First-principles data

At the LDA level, C4SiSn3 [P-43m, no. 215] shows a mh* (harmonic average over directions) of 0.495 mₑ, a modulus of rigidity (Hill average) of 119.5 GPa, a Hill-averaged Young's modulus of 288.5 GPa, a maximum zone-centre phonon frequency ω_max of the modelled cell of 703.2 cm-1, an excess enthalpy over a mechanical mixture of F-43m SiC and F-43m SnC of 60.73 meV per atom and a Hill-averaged Poisson ratio of 0.207.
At the r²SCAN level, the neutral Si vacancy (V_Si) (site 2 of 2) in GeO8Si3 [C2, no. 5] (cell size N_atoms = 24) shows a theoretical largest spacing between adjacent energy levels near the Fermi level of 2.862 eV and a theoretical energy of the lowest unoccupied state relative to the highest occupied state of 1.113 eV.
According to HSE06@PBE, GaInSe2 [P-6m2, no. 187] has a theoretical largest spacing between adjacent energy levels near the Fermi level of 1.147 eV and a theoretical energy of the lowest unoccupied state relative to the highest occupied state of 1.147 eV.
At the r²SCAN level, Ge3O8Si [C2, no. 5] shows an average volume per atom of 14.5 Å^3/atom.
According to r²SCAN, HgSeTe3Zn3 [Cm, no. 8] has an average volume per atom of 28.7 Å^3/atom.
At the PBE level, Li2NbO6Ta [R-3, no. 148] shows a bulk modulus K of 143 GPa.
Experiment gives Lu (hcp, P63/mmc) a work function of 3.3 eV. According to PBEsol, a hcp lutetium(0001) slab (t_film = 16.4 Å) has a vacuum work function of 3.44 eV.
According to revPBE, a cubic nickel(II) oxide(001) slab (t_film = 6.3 Å) (remark: not the ground state; doubtful) has a degree of spin polarisation around EF of -11.69 %.
At the r²SCAN level, an AlAs2In4Sb3(11-20) slab [R3m, no. 160] (t_film = 4.5 Å) shows an electron affinity (EA) of 3.61 eV.
At the PET-OMAD-S (machine-learned potential) level, Bi2Ga3InPSb [Cm, no. 8] shows a formation enthalpy of -0.03 eV/atom.
At the PBEsol level, a C2SiV(11-20) slab [R3m, no. 160] (t_film = 9.2 Å) shows a ⟨dNN⟩ of 1.861 Å, a geometric slab thickness excluding atomic radii of 7.763 Å and a minimum nearest-neighbour distance of 1.796 Å.
According to PBE, a neutral Ge vacancy in GeSi2 [C2/m] (36-atom cell) (remark: doubtful) has a cell spin magnetic moment of 0.333 μ_B and a largest atomic spin magnetic moment of 0.065 μ_B.
At the PBE level, Fe replacing Cr (Fe_Cr) in a sheet of CrMn2O6 (substitution level 1/4) shows a cell spin magnetic moment of 32 μ_B and a largest atomic spin magnetic moment of 2.800 μ_B.
According to PBE, a Ge2Pt3(100) slab [Cmcm, no. 63] (t_film = 7.1 Å) has a theoretical band-gap energy of 0.00 eV.
According to PBE, A15 Nb3Pt has a modulus of rigidity (Hill average) of 84.33 GPa, a Hill-averaged Young's modulus of 222.6 GPa, a C11 of 380.7 GPa, a C12 of 119.2 GPa, a C44 of 62.40 GPa and a Hill-averaged Poisson ratio of 0.320.
According to PBE, the (100) surface of orthorhombic NiGe [Pnma] (8.1 Å film) has a ⟨dNN⟩ of 2.377 Å, a geometric slab thickness excluding atomic radii of 7.321 Å and a minimum nearest-neighbour distance of 2.336 Å.
According to PBE, a NiAs-type zirconium monotelluride(11-20) slab (t_film = 7.5 Å) has a vacuum work function of 3.81 eV.
At the r²SCAN level, a C2GeSi3(100) slab [Imm2, no. 44] (t_film = 8.1 Å) shows an E_vac − E_VBM of 5.36 eV.
At the PET-OMat-S (machine-learned potential) level, ZrTi2TaVN5 [Imm2] shows an average volume per atom of 10.3 Å^3/atom.
At the r²SCAN+D4 level, a two-dimensional (2D) nanosheet of arsenic selenide (As2Se3) [C2/m, no. 12] (1L) shows an E_vac − E_VBM of 5.29 eV.
At the PBE level, As2Ru2Sr [I4/mmm, no. 139] (remark: doubtful: it includes the strain energy of another functional's geometry) shows a formation enthalpy of -0.64 eV/atom.
At the r²SCAN level, Pd4Si3Ge [Pm] (remark: doubtful: it includes the strain energy of another functional's geometry) shows a formation enthalpy of -0.48 eV/atom.
Measurements on LiTaO3 (R3c) find a band gap of 4.8 eV (powder, UV-vis diffuse reflectance). At the HSE06@PBE level, ferroelectric lithium tantalate [R3c, no. 161] shows a theoretical band-gap energy of 5.59 eV.
According to PBE, a Li2Sn5(100) slab [P4/mbm, no. 127] (t_film = 15.3 Å) has a theoretical band-gap energy of 0.00 eV.